Computed values

With GLLB-SC, we obtain for Zn4Te3Se [R-3m] an electron effective mass of 0.18 electron masses.

With WC, we obtain for a S-for-O substitution (SO) (next to 4 Ba and 2 Sr) in Ba3SrO4 [Cmmm] (dopant: S, 25%) a calculated widest gap near the Fermi level of 2.325 eV and a calculated gap between filled and empty levels of 2.325 eV.

Calculations on a neutral vacant Si site (Va_Si) (next to 2 Ge, 2 Mo and 2 V) in VMo3Ge5Si3 [Pm] (24-atom supercell, elemental reference states) with HSE06 (remark: doubtful: it includes the strain energy of another functional's geometry) yield a formation energy of 3.83 eV.

Calculations on a neutral Ga-on-In antisite (GaIn) (site 3 of 5) in In5Ga2P5As2 [Cm] (42-site supercell) with r²SCAN+D3(BJ)-ATM yield a calculated widest gap near the Fermi level of 0.523 eV and a calculated gap between filled and empty levels of 0.523 eV.

With r2SCAN, we obtain for Sn substituting for Sb (site 3 of 3) in Ga6PAs2Sb3 [P1] (1 in 6) a lattice constant a of 4.098 Å, a lattice constant b of 7.209 Å, a lattice constant c of 11.03 Å, a mean distance from the doped site to its 4 nearest neighbours of 2.597 Å and a change in volume per atom of -0.414 %.

Calculations on a N-for-O substitution (N_O) (site 1 of 4) in K3V5O14 [P31m] (on 1 of 28 sublattice sites) with HSE06 yield a calculated gap between filled and empty levels of 1.662 eV, a net spin moment of the cell of 1 μB and a largest spin moment on one atom of 0.627 μB.

Calculations on a neutral Hf vacancy in Hf2TaGe6 [C222] (36-atom cell) with r²SCAN+SOC yield a density of states within about 0.4 eV of the Fermi level of 0.316 states/eV per atom.

Calculations on the (010) surface of PtSeTe [P21/m] (5.9 Å film) with PBEsol yield a mean distance to the nearest neighbour of 2.504 Å, a distance between the film's outermost nuclei of 3.882 Å and a shortest distance between two atoms of 2.419 Å.

Calculations on Co6BSn2 [Fm-3m] with r2SCAN yield a lattice constant a of 7.497 Å, a density of 9.486 g/cm³, a mean distance to the nearest neighbour of 2.106 Å and a mean distance from Sn to its 12 nearest neighbours of 2.652 Å.

With SevenNet-l3i5 (machine-learned potential), we obtain for UPTe [I4/mmm] a volume of 23.4 Å³ per atom. When it is measured, the volume is 23.85 Å³/atom (diffraction).

Calculations on the (0001) Ir2Rh surface [P-3m1] (slab thickness = 6.6 Å) with HSE06 yield a work function of 5.29 eV.

With BEEF-vdW, we obtain for a Sc-for-vanadium substitution (Sc_V) in zircon-type YVO4 (on 1 of 6 sublattice sites) (remark: doubtful: it includes the strain energy of another functional's geometry) a substitution energy of 3.93 eV.

With PBEsol, we obtain for In substituting for Zn (next to 4 S) in CdZn3S2Se2 [R3m] (1 in 12) a calculated widest gap near the Fermi level of 0.875 eV and a calculated gap between filled and empty levels of 0.000 eV.

Calculations on MgZn3S3Te [Pm] with WC (remark: doubtful: it includes the strain energy of another functional's geometry) yield a formation energy of -0.84 eV per atom.

Calculations on the (101) surface of CaNi2Cu4 [I4/mmm] (3.8 Å film) with r²SCAN+rVV10 (remark: doubtful) yield a density of states within about 0.2 eV of the Fermi level of 0.644 states/eV per atom.

Calculations on La6AuAg [C2/m] with PBEsol yield a density of states within about 0.4 eV of the Fermi level of 1.267 states/eV per atom.

With HSE06, we obtain for CoNiAu2Sn8 [I4/mmm] a formation energy of -0.02 eV per atom.

With rMS-RPBEl, we obtain for a neutral vacant In site (VIn) (next to 1 Ga, 4 In and 7 Mg) in Mg4In5Ga [P-1] (30-atom supercell, elemental reference states) (remark: doubtful: it includes the strain energy of another functional's geometry) a formation energy of 0.69 eV.

Calculations on BaIr2B2 [I4/mmm] with PBEsol+SOC yield a density of states within about 0.2 eV of the Fermi level of 0.250 states/eV per atom.

Calculations on Hf3ZrSe3Te5 [P3m1] with rVV10 yield a density of states within about 0.4 eV of the Fermi level of 0.241 states/eV per atom.

Calculations on CsAgTeS3 [P2_1/c] with PBEsol yield a shear modulus (Hill average) of 10.80 GPa, a Young's modulus (Hill average) of 26.96 GPa, a Poisson's ratio (Hill average) of 0.248, a longitudinal speed of sound in a polycrystal of 2.664 km/s and a transverse speed of sound in a polycrystal of 1.543 km/s.

With HSE06, we obtain for the (101) surface of TiNb4Ge3 [I4/mcm] (11.2 Å film) a work function of 4.09 eV.

Calculations on CsRb3Au4O4 [Imm2] with LDA (remark: doubtful: it includes the strain energy of another functional's geometry) yield a formation energy of -0.94 eV per atom.

Calculations on V3NiIr2 [C2/m] with r2SCAN yield a volume of 13.1 Å³ per atom.